Calculations on trigonal Co₇Au₂ [P3̄1m, no. 162] with DFT (LDA) yield a V/N of 11.7 Å³/atom.

Calculations on orthorhombic CoVO₄ [Cmmm, no. 65] with DFT-PBEsol yield a V/N of 9.0 Å³/atom.

With DFT-PBEsol, we obtain for tetragonal CdTe [P4₂/mnm, no. 136] a V/N of 36.2 Å³/atom. In experiments on CdTe (F-43m), the volume is 34.01 Å³/atom (diffraction).

Calculations on CsCl-type TaMo with PET-OMat-S (machine-learned potential) yield a V/N of 16.8 Å³/atom.

Calculations on Hf6PbAs2 [P3] with DFT (r2SCAN) yield a V/N of 20.3 Å³/atom.

Calculations on hexagonal RuB [P6̄m2, no. 187] (at 4.5 GPa) with rSCAN yield a V/N of 9.9 Å³/atom.

Calculations on cubic InBi [Fm3̄m, no. 225] with rSCAN yield a V/N of 30.9 Å³/atom. Experimentally, InBi (P4/nmm) has a volume of 29.88 Å³/atom (diffraction).

Calculations on Nb3VAs4Te4 [C2] (at 2 GPa) with DFT (r2SCAN) yield a V/N of 20.8 Å³/atom.

Calculations on hexagonal epsilon-NbN (at 3 GPa) with SCAN yield a V/N of 10.7 Å³/atom. Experimentally, NbN (Fm-3m) at ambient pressure has a volume of 10.57 Å³/atom (diffraction).

With MACE-MPA-0 (machine-learned potential), we obtain for trigonal Ti₃MoRh₂ [P3̄m1, no. 164] a V/N of 15.1 Å³/atom.

With DFT-PBEsol, we obtain for WTiSi2C4 [P3m1] (P3m1 order with 40% unlike pairs) a V/N of 11.5 Å³/atom.

With r²SCAN+rVV10, we obtain for monoclinic Hf₂ZrSnS₈ [P2/m, no. 10] a V/N of 22.8 Å³/atom.

With SevenNet-0 (machine-learned potential), we obtain for orthorhombic Sr₂Cu₃O₅ [Cmmm, no. 65] (-0.8% uniaxial strain along [100]) a V/N of 13.5 Å³/atom.

Calculations on Sc2SSe2 [Immm] with PET-OMat-S (machine-learned potential) yield a V/N of 23.5 Å³/atom.

With DFT (r2SCAN), we obtain for cubic TiIrCuIn [F4̄3m, no. 216] (-1.6% biaxial strain in the (111) plane) a V/N of 15.3 Å³/atom.

Calculations on orthorhombic MnCoPtNi [Pmmm, no. 47] with TPSS yield a V/N of 12.3 Å³/atom.